HSE06 run on AgHgAsS₃ (No. 9) finished: formation energy = -0.20 eV per atom
r2SCAN+rVV10 run on Mg₂P₂Se₆ (No. 12) finished: formation energy = -0.73 eV per atom
r2SCAN run on Rh₃CuAl₂ (No. 164) finished: formation energy = -0.81 eV per atom
r2SCAN+rVV10 run on Na₂CuAl₇ (No. 99) finished: formation energy = 0.02 eV per atom
r2SCAN run on 1T-vanadium(IV) selenide (No. 164) finished: formation energy = -0.84 eV per atom
r2SCAN run on Ti₃Pd₇ (No. 12) finished: formation energy = -0.63 eV per atom
r2SCAN run on Sr₂₃CoNb₄O₃₂ (No. 8) finished: formation energy = -2.90 eV per atom
r2SCAN run on Hf3Zr2Ni2 (C2/c) finished: formation energy = -0.23 eV per atom
r2SCAN+U run on BaCrF₅ (No. 19) finished: formation energy = -3.62 eV per atom
r2SCAN run on YMg₄Pd (No. 51) finished: formation energy = -0.34 eV per atom
r2SCANh run on chalcopyrite MgSnP₂ finished: formation energy = -0.42 eV per atom
r2SCAN run on Li₃Sc₅S₈ (No. 166) finished: formation energy = -2.06 eV per atom
r2SCAN run on BaV2O6 (C222) finished: formation energy = -2.85 eV per atom; vs experimental value: formation enthalpy -2280 kJ/mol (298 K, thermochemical tables)
r2SCAN run on AgCu₂SbSe₄ (No. 121) finished: formation energy = -0.21 eV per atom
r2SCAN+rVV10 run on CaRu₁₅C₆₄O₆₄ (No. 12) finished: formation energy = -0.68 eV per atom
r2SCAN+rVV10 run on Cu3GaTe4 (Pmn21) finished: formation energy = -0.18 eV per atom
r2SCAN run on La₄Ge₃Sb (No. 65) finished: formation energy = -0.91 eV per atom
HSEsol run on SrHgS₂ (No. 12) finished: formation energy = -1.26 eV per atom
HSE06+D3 run on CrW₁₇Se₃₆ (No. 187) finished: formation energy = -0.62 eV per atom
r2SCAN run on NaBa₁₆Cu₃₁O₃₂ (No. 12) finished: formation energy = -1.51 eV per atom
r2SCAN run on BaBi₃ (No. 221) finished: formation energy = -0.53 eV per atom
r2SCAN run on Co3In2 (R-3m) finished: formation energy = 0.11 eV per atom
r2SCAN run on NdRhGe2 (Cmcm) finished: formation energy = -0.90 eV per atom
r2SCAN run on bronze-phase titanium(IV) oxide finished: formation energy = -3.33 eV per atom; vs experimental value: TiO2 (phase not stated): formation enthalpy -3.264 eV/atom (298 K)